1. CdGe2O5 (P-1): r2SCAN theoretical band gap Eg 2.45 eV
2. YSc3C3 (P213): r²SCAN+rVV10 theoretical band gap Eg 0.74 eV
3. PaHf2O2N3 (Cmcm): HSE06 theoretical band gap Eg 3.54 eV
4. BiInO3 (R-3): HSE06 theoretical band gap Eg 2.64 eV
5. Ge11Si5O32 (P-4): evGW0 theoretical band gap Eg 8.43 eV
6. Er3Ru2GaGe2 (C2/m): r2SCAN (remark: 4f levels left out) theoretical band gap Eg 0.00 eV
7. Si15C16P (Pm): r²SCANh theoretical band gap Eg 0.00 eV
8. Li12AuZr4Nb3Te8O48 (P1): r²SCANh theoretical band gap Eg 2.34 eV
9. La16FeIr7O48 (P-1): HSE06 theoretical band gap Eg 0.67 eV
10. SiC (R3m): HSE06+D3 theoretical band gap Eg 2.88 eV; vs measured: SiC (phase not stated): band gap 2.86 eV (indirect)
11. cubic perovskite CsCdBr3 (Pm-3m): DD-RSH-CAM with spin-orbit coupling theoretical band gap Eg 3.25 eV; vs measured: CsCdBr3 (P63/mmc): optical gap 4.1 eV (experimental value quoted from earlier work)
12. Bi2Sn2O7 (Cc): DD-r²SCANH with spin-orbit coupling theoretical band gap Eg 3.99 eV; vs measured: Bi2Sn2O7 (phase not stated): optical gap 2.79 eV (powder, direct-transition Tauc plot, UV-vis diffuse reflectance)
13. Be2W3P4N12 (Cmcm): HSE06 theoretical band gap Eg 3.18 eV
14. GaAsSe (R-3m): HSE06 theoretical band gap Eg 1.28 eV
15. Cu(N2)(AsF6) (P212121): DD-r²SCANH with spin-orbit coupling theoretical band gap Eg 7.71 eV
16. V2O5 (P-3m1): GW (G0W0 from r²SCAN) theoretical band gap Eg 3.98 eV; vs measured: V2O5 (orthorhombic layered (Pmmn)): optical gap 2.3 eV (single crystal, 300 K, transmission EELS)
17. Be2GeSiN4 (I-4): evGW0 theoretical band gap Eg 5.56 eV
18. Ir2AlSi (P4/mmm): r2SCAN theoretical band gap Eg 0.00 eV
19. cubic BAs (F-43m): HSE06 theoretical band gap Eg 1.83 eV; vs measured: band gap 1.82 eV (zincblende)
20. IrAlSi (Cmce): HSE06 theoretical band gap Eg 0.25 eV
21. Al4BiSb3 (I-42m): HSE06 with spin-orbit coupling theoretical band gap Eg 1.19 eV
22. BiAuO2 (P-1): r²SCANh theoretical band gap Eg 1.23 eV
23. Zr3Pb2C2 (P-3m1): r2SCAN theoretical band gap Eg 0.00 eV
24. MnZn5In11AlSn6Sb24 (P1): r²SCAN+rVV10 theoretical band gap Eg 0.26 eV